{"formula": "monoclinic Pb3 S2 Sn2 Te3", "sg": "Cm", "xc": "HSE06 hybrid DFT", "calculated bandgap energy [eV]": 0.50}
{"formula": "orthorhombic Al1 As6 Ga2 In3", "sg": "Pmm2", "xc": "HSE06 hybrid DFT", "calculated bandgap energy [eV]": 0.99}
{"formula": "trigonal Al2 C2 Ta1 Ti3", "sg": "P3m1", "case": "lattice parameters set to Ti₃TaIn₂C₂ values", "xc": "HSE06 hybrid DFT", "calculated bandgap energy [eV]": 0.00}
{"formula": "tetragonal Al2 Ga1 In1 Sb4", "sg": "I-4", "xc": "BLYP", "calculated bandgap energy [eV]": 0.49}
{"formula": "tetragonal Ru3 Ti2 Zr1", "sg": "P4/mmm", "xc": "WC", "calculated bandgap energy [eV]": 0.00}
{"formula": "orthorhombic Cd1 S1 Se1 Zn1", "sg": "Pmm2", "case": "-1.2% biaxial strain parallel to (001)", "xc": "DFT (PBEsol)", "calculated bandgap energy [eV]": 0.86, "measured": "Cd0.5Zn0.5S0.5Se0.5 (wurtzite, P63mc): band gap = 2.45 eV (film, 300 K, optical transmission)"}
{"formula": "CuHg2GaSe4", "sg": "I-42m", "xc": "r2SCANh", "calculated bandgap energy [eV]": 0.45}
{"formula": "InGaAl2P4", "sg": "Cm", "case": "-3% biaxial strain in the (001) plane", "xc": "r2SCAN+D3(BJ)", "calculated bandgap energy [eV]": 1.49}
{"formula": "rhombohedral In2 Mg3 O6", "sg": "R3m", "xc": "HSE06 hybrid DFT", "calculated bandgap energy [eV]": 2.86}
{"formula": "Ti2MoSn", "sg": "Cmcm", "xc": "r2SCAN meta-GGA", "calculated bandgap energy [eV]": 0.00}
{"formula": "Ga4AlAs3Sb2", "sg": "R3m", "case": "+1.2% biaxial strain in the (10-10) plane", "xc": "HSE06 hybrid DFT", "calculated bandgap energy [eV]": 0.22}
{"formula": "Cu2ZnCl4", "sg": "P-42m", "xc": "DD-RSH-CAM", "calculated bandgap energy [eV]": 5.37}